Simulation summary

tetragonal CuNd2BaO5 in #127 | RPBE | high-frequency dielectric constant: 5.56
pyrite-type platinum diantimonide in #205 | PBE0 | atomic volume: 22.5 Å3/atom [measured: volume = 22.28 Å³/atom (diffraction)]
cubic ETO (EuTiO3) in #221 | B3LYP | cell parameter a: 3.929 Å [measured: a = 3.897 Å (perovskite type)]
triclinic Nb2Tl4S11 in #2 | r2SCAN, corrected for spin-orbit coupling | calculated band gap Eg: 1.37 eV
AgI in F-43m | r2SCANh | high-frequency dielectric constant: 4.37 [measured: electronic permittivity = 4.9 (zincblende)]
CeVO4 in I41/amd | DFT-PBEsol | Ce spin magnetic moment ms: 0.68 μ_B
θ-copper dialuminide in #140 | OFR2 | E_form: -0.15 eV per atom [measured: formation enthalpy = -40.2 kJ/mol (θ)]
rock-salt thulium arsenide in #225 | vdW-DF-cx | E_form: -1.57 eV per atom [measured: formation enthalpy = -72.8 kcal/mol (NaCl structure)]
A15 triniobium tin | DFT (LDA) | E_form: -0.21 eV per atom [measured: NbSn0.3333 (alloy, Pm-3n): formation enthalpy = -21.59 kJ/mol (298 K, Knudsen effusion mass spectrometry at high temperature)]
fluorite-type In2Au | r2SCAN+rVV10 | G (polycrystalline average): 23.4 GPa | isotropic modulus of elasticity E: 63.7 GPa | isotropic Poisson's ratio: 0.361 | C11: 103 GPa | C12: 63.2 GPa | C13: 63.2 GPa
L21 MnCo2Si | DFT-r2SCAN | atomic volume: 10.9 Å3/atom [measured: volume = 11.09 Å³/atom (diffraction)]
tausonite (STO) | DFT-PBE (remark: the highest of several) | ωLO(Γ): 731 cm^-1
potassium chloride (KCl) | DFT-HSE06 | G (polycrystalline average): 9.75 GPa | isotropic modulus of elasticity E: 24.6 GPa | isotropic Poisson's ratio: 0.263 | C11: 39.0 GPa | C12: 6.4 GPa | C13: 6.4 GPa [measured: shear modulus = 9.5 GPa (rock salt, 295 K, Hill average from single-crystal elastic constants, ultrasonic pulse), Young's modulus = 24 GPa (single crystal, 298 K, forged), Poisson's ratio = 0.28 (298 K, adiabatic, Hill average of single-crystal elastic constants, ultrasonic), C11 = 40 GPa (NaCl type, single crystal), C12 = 6.6 GPa (single crystal, 300 K, adiabatic)]
triclinic BaPdI4O12 in #1, at the r2SCAN geometry | r2SCAN0 | calculated minimum direct band gap: 4.97 eV [measured: band gap = 1.97 eV (UV-vis diffuse reflectance)]
orthorhombic Cd3Cs2Te4 in #72 | HSE06, corrected for spin-orbit coupling | calculated minimum direct band gap: 2.18 eV [measured: band gap = 2.45 eV (direct)]
orthorhombic barium zinc fluoride (BaZnF4) in #36 | HSE06+D3 | calculated band gap Eg: 7.15 eV
β-thorium disilicide | OFR2 | E_form: -0.60 eV per atom [measured: formation enthalpy = -174.1 kJ/mol (hexagonal, 298 K)]
hexagonal Ti3GeC2 in #194 | optB86b-vdW | atomic volume: 12.2 Å3/atom
cadmium chromium sulfide thiospinel | BLYP | E_form: -0.76 eV per atom
zinc-blende CuCl in F-43m | revPBE+D3 | atomic volume: 18.8 Å3/atom [measured: volume = 19.90 Å³/atom (diffraction)]
orthorhombic gadolinium aluminate | DFT-HSE06 (remark: in its own antiferromagnetic order) | magnetic moment per atom: 0.00 μB/atom
Co4Nb2O9 in P-3c1, on the r2SCAN+rVV10 structure | PBEsol+U (remark: on the structure from r²SCAN+rVV10) | high-frequency dielectric constant: 6.28
1T-titanium diselenide | BLYP (remark: it relaxed far from the starting structure) | atomic volume: 43.0 Å3/atom [measured: volume = 21.80 Å³/atom (diffraction)]
LuMnO3 in P63cm | rVV10 | magnetic moment per atom: 0.27 μB/atom